Computed values

Q: What does DFT-r2SCAN give for Sr2Mn2OTe2F2 (I4/mmm) (-1.5% uniaxial strain along [110], other dimensions held) (remark: without LO-TO splitting)?
A: The maximum zone-center phonon frequency (no LO-TO splitting) is 373 cm⁻¹.

Task: estimate the DFT-r2SCAN result for rhombohedral Sr-Ba-Zn-Ga compound SrBa$_{2}$Zn$_{2}$Ga$_{2}$ (R$\bar{3}$m, #166).
Answer: DOS near E$_{F}$ (about ±0.2 eV) 0.770 states/eV per atom

Q: What does SCAN+rVV10 give for SrCdO2 (Pnma)?
A: The atomic volume is 15.1 Å3/atom.

Q: What does SOGGA give for hexagonal Ni-Cu-Sn compound NiCu$_{2}$Sn$_{2}$ (P$\bar{6}$m2, #187)?
A: The DOS near E$_{F}$ (about ±0.2 eV) is 0.245 states/eV per atom.

Q: What does DFT-HSE06 give for orthorhombic Ga$_{3}$PN$_{2}$ (Cmc2$_{1}$, #36)?
A: The ρ is 5.355 g/cm³, the mean distance to the closest neighbouring atom is 2.031 Å, the cell length a is 10.23 Å, the unit-cell edge length b is 5.873 Å, the c-axis length is 5.535 Å and the mean distance d$_{avg}$ of the 4 nearest atoms from the P site is 2.330 Å.

Task: estimate the DFT-PBEsol result for tetragonal Ti-Co-Al compound Ti$_{2}$CoAl$_{8}$ (P4/mmm, #123).
Answer: atomic volume 15.1 Å3/atom

Task: estimate the DFT (LDA) result for cubic SrCaAuP (strontium calcium gold phosphide) (F$\bar{4}$3m, #216) (remark: without LO-TO splitting).
Answer: maximum zone-center phonon frequency (no LO-TO splitting) 172 cm⁻¹

Task: estimate the DFT-r2SCAN result for ScAu4Al (F-43m).
Answer: DOS near E$_{F}$ (about ±0.2 eV) 0.235 states/eV per atom

Q: What does r2SCAN+rVV10 give for Ti2S3Te (P3m1) (remark: without LO-TO splitting)?
A: The maximum zone-center phonon frequency (no LO-TO splitting) is 382 cm⁻¹.

Task: estimate the DFT (LDA) result for hexagonal Ta$_{6}$BSi$_{2}$ (P$\bar{6}$2m, #189).
Answer: DOS near E$_{F}$ (about ±0.2 eV) 1.023 states/eV per atom

Task: estimate the DFT-PBEsol result for tetragonal Ba$_{2}$SrNAs (P4/mmm, #123).
Answer: formation enthalpy -0.82 eV/atom

Q: What does optPBE-vdW give for monoclinic Ba-Pd-Zn-Ga compound BaPdZnGa (Cm, #8)?
A: The DOS near E$_{F}$ (about ±0.4 eV) is 0.642 states/eV per atom.

Task: estimate the HISS+SOC result for tetragonal LiSrP (lithium strontium phosphide) (P4/nmm, #129).
Answer: θ$_{D}$^el 389.7 K

Q: What does r2SCAN+D3(BJ) give for Ir3RhCu (Cm)?
A: The DOS near E$_{F}$ (about ±0.4 eV) is 0.919 states/eV per atom.

Q: What does r2SCAN+rVV10 give for orthorhombic Ta-Co-Rh compound Ta$_{3}$Co$_{4}$Rh (Cmmm, #65)?
A: The calculated bandgap energy is 0.00 eV.

Q: What does DFT (LDA) give for hexagonal YHBrI (P6$_{3}$mc, #186) (uniaxial strain ∥ [0001]: +1%)?
A: The calculated minimum direct band gap is 3.133 eV.

Q: What does DFT-PBEsol give for tetragonal Ag-Sn compound AgSn$_{2}$ (I4/mcm, #140)?
A: The DOS near E$_{F}$ (about ±0.2 eV) is 0.390 states/eV per atom.

Task: estimate the PBEsol+DMFT result for Ti2WCu (Fm-3m).
Answer: maximum long-time d-shell magnetic moment in the paramagnetic phase 0.086 μ_B, largest instantaneous d-shell moment m$_{inst}$ 1.609 μ_B and quasiparticle mass renormalisation 1.097

Q: What does DFT-PBEsol give for In3AlP2 (Ibam)?
A: The formation enthalpy is -0.03 eV/atom.

Q: What does DFT-PBEsol give for monoclinic ordered Mg$_{0.75}$Cd$_{0.25}$S$_{0.25}$Se$_{0.25}$Te$_{0.5}$ (Cm, #8) (P = 4 GPa)?
A: The minimum optical phonon frequency ω$_{min}$ at the Γ point (imaginary modes negative) is 40.40 cm⁻¹, the direction-averaged optical dielectric constant is 5.753 and the orientationally averaged refractive index in the long-wavelength limit is 2.398.

Task: estimate the DFT-HSE06 result for cubic perovskite calcium stannate (Pm$\bar{3}$m, #221).
Answer: calculated bandgap energy 3.58 eV
In experiments on CaSnO3 (perovskite, Pnma), the optical gap is 4.44 eV.

Task: estimate the DD-r2SCANH result for monoclinic GeHfN$_{2}$O (Cm, #8).
Answer: calculated minimum direct band gap 4.613 eV

Q: What does DFT-PBEsol give for AuCuCoSn (P3m1)?
A: The formation enthalpy is 0.17 eV/atom.

Task: estimate the PET-OMat-S (machine-learned potential) result for cubic CaIn$_{2}$Se$_{4}$ (calcium indium selenide) (Fd$\bar{3}$m, #227) (remark: without LO-TO splitting).
Answer: maximum zone-center phonon frequency (no LO-TO splitting) 212 cm⁻¹

Q: What does DFT-PBEsol give for orthorhombic ordered Mg$_{0.75}$Zn$_{0.25}$S$_{0.25}$Te$_{0.75}$ (Pmm2, #25)?
A: The atomic volume is 29.0 Å3/atom.

Q: What does DFT-r2SCAN give for monoclinic Al$_{3}$Se$_{2}$S$_{2}$ (C2/m, #12)?
A: The ρ is 3.775 g/cm³, the mean distance to the closest neighbouring atom is 2.454 Å, the cell length a is 11.92 Å, the unit-cell edge length b is 3.578 Å, the c-axis length is 6.324 Å and the angle between the a and c axes of the conventional cell is 98.60 deg.

Q: What does MACE-MPA-0+D3(BJ) (machine-learned potential) give for tetragonal lanthanum niobate (I4$_{1}$/amd, #141)?
A: The atomic volume is 16.6 Å3/atom.
Measurements on LaNbO4 (C2/c) find a volume of 13.95 Å³/atom (diffraction).

Task: estimate the rMS-RPBEl result for tetragonal BaCu$_{2}$P$_{4}$ (barium copper phosphide) (I4/mmm, #139).
Answer: calculated bandgap energy 0.00 eV

Task: estimate the vdW-DF2 result for orthorhombic Co-Ni-Cu-In compound CoNiCuIn (Pmmm, #47).
Answer: DOS near E$_{F}$ (about ±0.4 eV) 0.965 states/eV per atom, spin polarisation in the vicinity of the Fermi level -49.79 % and maximum site-projected spin moment 1.277 μ_B

Q: What does SOGGA11 give for FeSi-type ruthenium monosilicide (P2$_{1}$3, #198) (uniaxial strain ∥ [110]: +0.5%) (remark: without LO-TO splitting)?
A: The maximum zone-center phonon frequency (no LO-TO splitting) is 436 cm⁻¹.

Q: What does DFT-PBEsol give for hexagonal La$_{2}$ZnAgGe$_{2}$ (lanthanum zinc silver germanide) (P$\bar{6}$m2, #187)?
A: The DOS near E$_{F}$ (about ±0.2 eV) is 0.797 states/eV per atom, the isotropic shear modulus μ (Hill approximation) is 37.18 GPa, the Young's modulus (Voigt–Reuss–Hill average) is 95.55 GPa, the c$_{11}$ is 156.7 GPa, the c$_{12}$ is 45.36 GPa and the c$_{13}$ is 61.62 GPa.

Q: What does DFT-HSE06 give for monoclinic Ta-Nb compound TaNb$_{5}$ (C2/m, #12)?
A: The DOS near E$_{F}$ (about ±0.2 eV) is 1.124 states/eV per atom.